DFT results

At the HSE06 level, the (001) surface plane of ScSi in Pnma (5.3-Å-thick slab) (remark: doubtful: it includes the strain energy of another functional's geometry) shows a specific surface energy of 1.82 J/m².
According to rVV10, Ta7Se12 in C2/m has a DOS within ~0.4 eV of E_F of 0.540 states/eV per atom.
According to PBEsol, the (001) surface plane of YGeBi in Cmcm (10.4-Å-thick slab) has a vacuum work function of 4.04 eV.
According to PBEsol, La₃AuAg₃ in Imm2 has a DOS within ~0.2 eV of E_F of 0.905 states/eV per atom.
According to rMS-RPBEl, a Pb dopant on an Al site (Pb_Al) (next to 6 Al and 6 Mn) in MnAl₂ in Cmcm (1/24 substitution) (remark: not the ground state; doubtful: it includes the strain energy of another functional's geometry) has a substitutional energy of 2.20 eV.
At the r²SCAN level, SrInClBr2 in P21/m shows an average volume per atom of 34.5 Å3/atom.
According to r²SCAN+SOC, the (100) surface plane of InAl₄N₅ in I4̄ (10.6-Å-thick slab) has a computed band gap E_g of 1.13 eV. In the lab, Al0.8In0.2N (alloy, P63mc) shows a band gap of 4.24 eV (film, along c, 300 K, spectroscopic ellipsometry).
According to r²SCAN, a Mo dopant on a W site (Mo_W) in WAl₅ in C2/c (1/6 substitution) has a substitutional energy of -0.55 eV.
According to vdW-DF-C09, CuS₂ in R3̄m has a DOS within ~0.2 eV of E_F of 0.414 states/eV per atom and an avg. Fermi velocity v_F of 6.264 10⁵ m/s.
At the r²SCAN level, Ag₄Sn in I4/m shows an elastic stiffness c33 of 109.6 GPa, an elastic stiffness c44 of 36.41 GPa, a VRH Poisson's ratio of 0.390, a longitudinal sound speed in the polycrystalline material of 3.500 km/s, a shear sound speed (polycrystalline) of 1.486 km/s and a θ_D from elastic constants of 189.2 K.
At the r²SCAN level, Na₂LiCoH₆ in Fm3̄m shows a CBM effective mass of 0.93 mₑ.
According to mBEEF, Sn substituting for Bi in K4Na2AsBi in P-6m2 (1 in 4) has a largest single-site spin moment (m_max) of 0.323 μB.
According to PBEsol, a (100) film of Sr4Sb2N (about 10 Å thick (on the ordered crystal's own axes), with As for the outermost Sb) has a vacuum work function of 3.25 eV.
According to r²SCAN, a Sn dopant on a Sb site (Sn_Sb) (site 3 of 5) in In₂Ga₄AsSb₅ in P3m1 (1/15 substitution) (remark: doubtful) has a substitutional energy of 0.78 eV.
According to r²SCAN, the (100) surface plane of PrCu₂Ge₂ in I4/mmm (4.1-Å-thick slab) has a net magnetization of 0.48 μB/atom.
According to MACE-MPA-0 (machine-learned potential), Rh₄InSn₆ in I4̄2m has a formation energy of -0.40 eV/atom.
At the PBEsol level, a neutral vacant N site (Va_N) in Mn₇InN₂ in P4/mmm (40-atom cell, μ_i = μ_i(pure element)) (remark: doubtful) shows an energy of formation of 1.66 eV.
At the HSE06 level, LiAgPbMnCl6 in R3 shows a ρ_calc of 3.819 g/cm³, an average nearest-neighbor distance ⟨d_NN⟩ of 2.581 Å, a lattice constant a of 6.669 Å, a lattice constant c of 19.97 Å, an average distance between Ag and its 6 nearest neighbours of 2.883 Å and an average distance between Li and its 6 nearest neighbours of 2.613 Å.
According to PBEsol+DMFT, a neutral Nb vacancy in NbTeBr3 in P2/c (40-atom cell) has a largest long-lived d-shell local moment in the paramagnetic state of 0.404 μB and a highest instantaneous on-site magnetic moment of the d electrons of 1.650 μB.
At the LDA level, YMn2GeSi in I4mm (remark: doubtful: it includes the strain energy of another functional's geometry) shows a formation energy of -0.55 eV/atom.
At the mBEEF level, a neutral H interstitial in Mg9InSn2 in P4/mmm (24-atom cell, from the pure elements) (remark: doubtful: it includes the strain energy of another functional's geometry) shows an energy of formation of 0.22 eV.
At the MACE-MPA-0 (machine-learned potential) level, a neutral vacant Sr site (Va_Sr) in Sr₂TiGaO₆ in Fm3̄m (30-atom cell, μ_i = μ_i(pure element)) shows an energy of formation of 8.30 eV.
At the PBEsol level, the (110) surface plane of Ir₂Si in Fm3̄m (11.9-Å-thick slab) shows a specific surface energy of 2.35 J/m².
According to WC, orthorhombic LaYO3 in Pnma has a computed minimum direct band gap of 4.436 eV.